Computed values

Calculations on Li3Cr5Te8 (P-3m1) with PBE yield a V/N of 23.2 A^3/atom.
Calculations on KSr2SbI2 (P-3m1) with r2SCAN yield a V/N of 41.5 A^3/atom.
With r2SCAN, we obtain for K4Sb3AsO12 (R-3m, No. 166) a V/N of 13.8 A^3/atom.
With r²SCAN+rVV10, we obtain for BaHfSe3 (P6_3/mmc, No. 194) a V/N of 28.0 A^3/atom.
With HSE06, we obtain for Y2NCl3 (P2_1/m, No. 11) a V/N of 22.5 A^3/atom. Experimentally, Y2NCl3 (C2/m) has a volume of 21.86 Å³/atom (diffraction).
Calculations on KVSb (P4/nmm, No. 129) with r2SCAN yield a V/N of 29.6 A^3/atom.
Calculations on BaCS3 (Pnma, No. 62) with PBE yield a V/N of 26.0 A^3/atom.
With PBEsol, we obtain for Sc6CoBi2 (P-62m, No. 189) a V/N of 21.9 A^3/atom.
Calculations on Li2BeTeBr2 (P3m1, No. 156) with r2SCAN yield a V/N of 24.1 A^3/atom.
Calculations on La5FePb3 (P6_3/mcm, No. 193) with r2SCAN yield a V/N of 32.5 A^3/atom.
With r²SCAN+rVV10, we obtain for PbZnOF2 (Cmcm, No. 63) a V/N of 13.7 A^3/atom.
Calculations on RbMnOF (Cc, No. 9) with r2SCAN yield a V/N of 18.3 A^3/atom.
Calculations on NaBaInAs2 (I-4m2, No. 119) with HSEsol yield a V/N of 26.2 A^3/atom.
Calculations on CaRe2Si2 (I4/mmm, No. 139) with r2SCAN yield a V/N of 17.3 A^3/atom.
Calculations on EuRhAs (Pnma, No. 62) with r2SCAN yield a V/N of 19.8 A^3/atom.
With r²SCAN+U, we obtain for NiAlF6 (P4/mmm, No. 123) a V/N of 12.2 A^3/atom.
Calculations on NbPSe (Immm) with r2SCAN yield a V/N of 17.6 A^3/atom. Experimentally, NbPSe (Immm) has a volume of 17.15 Å³/atom (diffraction).
Calculations on ZnMnSbF7 (P1, No. 1) with r²SCAN+rVV10 yield a V/N of 13.0 A^3/atom.
Calculations on Tb5OsIr (Cc) with r2SCAN yield a V/N of 26.1 A^3/atom.
Calculations on Eu2SbAs (R-3m) with r2SCAN yield a V/N of 30.5 A^3/atom.
Calculations on Ta8CoTe (Cmcm, No. 63) with r²SCAN+rVV10 yield a V/N of 18.3 A^3/atom.
With PBE, we obtain for CrOF2 (P3_112, No. 151) a V/N of 11.3 A^3/atom.
With r2SCAN, we obtain for SrGe2 (strontium digermanide) (P6_3/mmc, No. 194) a V/N of 25.6 A^3/atom. In the lab, SrGe2 (P-3m1) shows a volume of 25.11 Å³/atom (diffraction).
Calculations on CsFeNbSe4 (I-4, No. 82) with r2SCAN yield a V/N of 32.4 A^3/atom.
With r²SCAN+U, we obtain for CsCaCeF6 (F-43m) a V/N of 21.2 A^3/atom.
Calculations on CsMoF4 (P4/mmm, No. 123) with r2SCAN yield a V/N of 19.0 A^3/atom.
Calculations on BaSrZrSnO6 (F-43m, No. 216) with r2SCAN yield a V/N of 14.1 A^3/atom.
With r2SCAN, we obtain for RhPtSi (Pnma) (no spin) a V/N of 13.8 A^3/atom.
With r²SCAN+rVV10, we obtain for NbTe2 (niobium ditelluride) (P2/m, No. 10) a V/N of 27.2 A^3/atom. Measurements on NbTe2 (C2/m) find a volume of 26.20 Å³/atom (diffraction).
With r2SCAN, we obtain for U3ON2 (I4/mmm, No. 139) (spin polarisation off) a V/N of 14.1 A^3/atom.
Calculations on KFePdF6 (Pnma) with r²SCAN+U yield a V/N of 15.1 A^3/atom.
With r2SCAN, we obtain for LiAuIn2 (Cmcm, No. 63) a V/N of 21.6 A^3/atom.